Simulation summary

* Hf₂C in R3̄m, (101̄7) surface plane: r²SCAN+D4 work function 3.50 eV
* LiLuSiO4 in Pnma, (110) surface: r2SCAN ionization energy 5.84 eV
* Mg₂Cu₆Si₃ in Ibam, (001) surface plane: r2SCAN work function 4.06 eV
* VO₂ in C2/m, (201̄) surface plane: r2SCAN surface energy 0.39 J/m²
* MnS in P6₃/mmc: r2SCAN volume 17.0 Å³ per atom; vs expt.: MnS (F-43m): volume 21.95 Å³/atom (diffraction)
* CdZn₃B₆O₁₃ in R3m: r2SCAN density 4.49 g/cm³, energy above competing phases 10 meV/atom, cohesive energy 5.68 eV/atom
* Cs₂Sr₂SbAsO₆ in P3: G0W0 from r²SCAN (with r²SCAN's spin-orbit coupling added) calculated least direct gap by G0W0 with spin-orbit coupling 5.67 eV, calculated excess of the least direct gap over the band gap by G0W0 with spin-orbit coupling 0.26 eV
* half-Heusler ScNiBi, temperature: 300, bands: hse06, carriers: holes, doping: 19: strained cells' levels (r²SCAN, without spin-orbit coupling) holes' deformation potential 1.9 eV
* RaGeO₃ in P2₁2₁2₁: r2SCAN calculated least direct gap 4.10 eV
* ZnNiMn₂O₆ in R3: r²SCAN+U shear modulus 88 GPa, Young's modulus 230 GPa
* Pb₄CuSe₄Cl in P3m1: HSEsol calculated band gap 1.00 eV
* In₄PbBi₃ in P4mm: HSE06, intrinsic part, bands filled at 300 K spin Hall conductivity in HSE06 with the spin along its own flow 77 ħ/e S/cm
* Sc3Os3Ge2B in P-62m: r2SCAN density 10.74 g/cm³, energy above competing phases -43 meV/atom, cohesive energy 6.33 eV/atom, states at Fermi level 0.27 per eV per atom
* SiO2 in I-42d: r2SCAN volume 14.0 Å³ per atom; vs expt.: SiO2 (P3221): volume 12.58 Å³/atom (298 K, diffraction)
* Rb₄SnO₄ in P2₁/c, start: r²SCAN: GW (G0W0 from r²SCAN) calculated band gap 4.77 eV
* FrH in Pm3̄m: r2SCAN volume 30.6 Å³ per atom
* Al4V2O11 in R32: r²SCAN+D4 shear modulus 57.2 GPa, Young's modulus 138 GPa
* Ir3AlSi3 in P41212: r2SCAN shear modulus 96 GPa, Young's modulus 241 GPa
* CoSnTa₂O₈ in C2/c: r²SCAN+U bulk modulus 190 GPa
* HfTa₂Sb in P4₂/mmc: r²SCAN+rVV10 bulk modulus 171 GPa
* Gd₄Sc₄W₃MoO₂₄ in P1: r2SCAN bulk modulus 162 GPa
* Hf3ZrB6 in Amm2: r2SCAN magnetic moment 0.00 μB per atom
* La4Re6O19 in I23, wavelength: 633, thickness: 10: r2SCAN (remark: only rough, in a semimetal) ratio of the second-greatest to the greatest of the three principal plasma energies 0.65
* KBiO2 in C2/c: r²SCAN+rVV10 magnetic moment 0.00 μB per atom